PBEsol gives ordered Hf0.25Zr0.75O2 in #111 (biaxially strained by -1% in the (001) plane) a softest optical mode frequency at q = 0 (negative if unstable) of 103.1 cm-1, an average high-frequency dielectric constant of 5.472, a n_avg (long-wavelength limit, mean over directions) of 2.339 and a Δn (ne − no) of -0.096.
Stillinger-Weber (force field) predicts that a sheet of WSeTe (in-plane εxx = εyy = -0.5%) has a strain energy per atom of 0.674 meV/atom and an average in-plane stress σ2D (+ tensile, − compressive) of -0.645 N/m.
PET-OMAD-S (machine-learned potential) predicts that SnSi2C3 in #156 (biaxially strained by -2% in the (0001) plane) (remark: without LO-TO splitting) has a maximum zone-center phonon frequency (no LO-TO splitting) of 921 cm-1.
PBEsol gives CeGa2 in #191 (remark: doubtful) a N(E) within ~0.2 eV of EF of 1.947 states/eV per atom and a spin polarisation in the vicinity of the Fermi level of 60.20 %.
LDA predicts that hexagonal NiS (biaxially strained by +2% in the (0001) plane) has a N(E) within ~0.2 eV of EF of 0.630 states/eV per atom, an average band velocity magnitude at EF of 3.738 10⁵ m/s and a strain energy per atom of 8.137 meV/atom.
PBE predicts that ScNbVMo in #6 (+1.5% [100] uniaxial strain) has an average volume per atom of 17.1 Å³/atom.
HSE06 predicts that CdBeSeTe in #156 has a computed band gap of 2.09 eV.
PBEsol predicts that Pb2ZrSnO6 in #123 has an average volume per atom of 13.9 Å³/atom.
PBE predicts that anatase-type SnO2 has an effective mass of electrons of 0.22 m0. In the lab, SnO2 (P42/mnm) shows an electron mass of 0.3 m_e (density-of-states).
r²SCAN+D3(BJ) gives TiMoS4 in #187 (sheared by +1.5% between the [11-20] and [1-100] axes) (remark: doubtful) a N(E) within ~0.2 eV of EF of 0.144 states/eV per atom.
r2SCAN gives TiSnS4 in #156 a computed smallest direct gap of 0.831 eV.
PBEsol gives γ-Mg2GeO4 (biaxially strained by -1% in the (110) plane) an average volume per atom of 9.9 Å³/atom. Experimentally, unstrained Mg2GeO4 (Fd-3m) has a volume of 10.01 Å³/atom (diffraction).